Computed values

- Cu2GaAlO4 (space group No. 164), [11-20] axis strained uniaxially by +0.5%: PBEsol theoretical direct band gap 2.103 eV
- CaPb3Se2S2 (space group No. 123): PBEsol (remark: doubtful: the gap is so narrow that the bands may be crossed or inverted) theoretical direct band gap 0.103 eV
- ordered Mg0.5Zn0.5O (space group No. 115): HSE06@PBE theoretical direct band gap 3.739 eV; vs measured: Mg0.5Zn0.5O (alloy, P63mc): band gap 4.5 eV (film)
- InGaP2 (space group Pmn21), -1.5% biaxial strain in the (001) plane: HSE06@PBE theoretical direct band gap 1.601 eV; vs measured: unstrained Ga0.5In0.5P (alloy, F-43m): band gap 1.85 eV (direct)
- ordered Sn0.5Si0.5Se2 (space group No. 5), ε_biax = +1% in the (001) plane: AM05 theoretical direct band gap 0.902 eV
- WZ GaAs: HSE06 theoretical direct band gap 1.316 eV; vs measured: GaAs (F-43m): band gap 1.43 eV (bulk)
- B2 CsH, sheared by +1.5% between the [110] and [001] axes: PBE0 theoretical direct band gap 4.280 eV; vs measured: CsH (Fm-3m): band gap 4.4 eV (at zero pressure)
- ZnSiN2 (space group No. 156), ε_biax = +1.2% in the (0001) plane: B3LYP theoretical direct band gap 2.216 eV
- BaSrTi2O6 (space group No. 6), under an applied pressure of 4 GPa: r2SCAN theoretical direct band gap 2.809 eV; vs measured: BaSrTi2O6 (alloy, Pm-3m): smallest direct gap 3.96 eV (film, optical transmittance)
- ordered AlSe0.5S0.5 (space group No. 187): PBE theoretical direct band gap 2.340 eV
- ScInAlN3 (space group No. 156), [1-100] axis strained uniaxially by -4.5%: GW (G₀W₀@PBE) theoretical direct band gap 3.210 eV
- Ca2ZnN2 (space group No. 139), [110] axis strained uniaxially by +2.4%: GW (G₀W₀@PBEsol) theoretical direct band gap 1.936 eV; vs measured: unstrained Ca2ZnN2 (crystalline Ca2ZnN2, I4/mmm): smallest direct gap 1.9 eV (powder)
- ordered Sb2S1.5Te1.5, 2D sheet, isotropic in-plane strain of +1%: LAK theoretical direct band gap 1.198 eV
- Al8P2As3Sb3 (space group No. 156): HSE06@PBE theoretical direct band gap 0.835 eV
- HgPSe2S, 2D sheet: PBE theoretical direct band gap 1.487 eV
- ordered InP0.75As0.25 (space group No. 8), ε_biax = -0.5% in the (010) plane: HSE06@PBE theoretical direct band gap 1.056 eV
- SnMgS2 (space group No. 107): r2SCAN+rVV10 theoretical direct band gap 1.602 eV
- WMo3S4Se4 (space group No. 156), ε_biax = +1.2% in the (0001) plane: GFN1-xTB (tight binding) (remark: doubtful: it relaxed to a cell whose proportions differ from the given one's by over 8%) theoretical direct band gap 0.965 eV
- alpha-quartz GeO2: HSEsol theoretical direct band gap 5.098 eV; vs measured: band gap 6.6 eV (hexagonal, quartz type)
- ordered Cd0.5Zn0.5Se (space group No. 156), [0001] axis strained uniaxially by +1.5%: PBE+D3(BJ) theoretical direct band gap 0.604 eV; vs measured: unstrained Cd0.5Zn0.5Se (alloy, F-43m): band gap 2.1 eV (experimental value quoted from Adachi's 2009 compilation)
- SnZnO2, 2D sheet: PBE theoretical direct band gap 1.068 eV
- ordered CdS0.5Se0.5 (space group No. 115), [100] axis strained uniaxially by -2%: PBEsol+D3 theoretical direct band gap 0.838 eV
- cubic SrZrO3 (space group Pm-3m), at 5 GPa: PBEsol theoretical direct band gap 3.582 eV
- altaite (PbTe): GW (G₀W₀@PBEsol) theoretical direct band gap 1.150 eV; vs measured: smallest direct gap 0.32 eV (rocksalt, 300 K, direct)
- RbGeBrI2 (space group No. 8), [001] axis strained uniaxially by +3.6%: GW (G₀W₀@PBE) theoretical direct band gap 1.470 eV
- YIn2N3 (space group No. 164): LDA theoretical direct band gap 1.157 eV
- tetragonal LaVO4 (space group No. 141), ε_biax = +3% in the (100) plane: TPSS theoretical direct band gap 3.202 eV
- HfTi3O8 (space group P-4m2): mBJ theoretical direct band gap 3.410 eV
- Mg3Zn5O8 (space group P3m1), +3% uniaxial strain along [1-100]: PBE theoretical direct band gap 1.170 eV
- Ca2F3Cl (space group No. 160), under an applied pressure of 2 GPa: PBE theoretical direct band gap 6.125 eV
- Na3Li3Cl4I2 (space group No. 10), ε_biax = +1.5% in the (100) plane: PBEsol theoretical direct band gap 2.843 eV
- KNaTaNbO6 (space group No. 47), ε_biax = -2.4% in the (100) plane: vdW-DF theoretical direct band gap 1.991 eV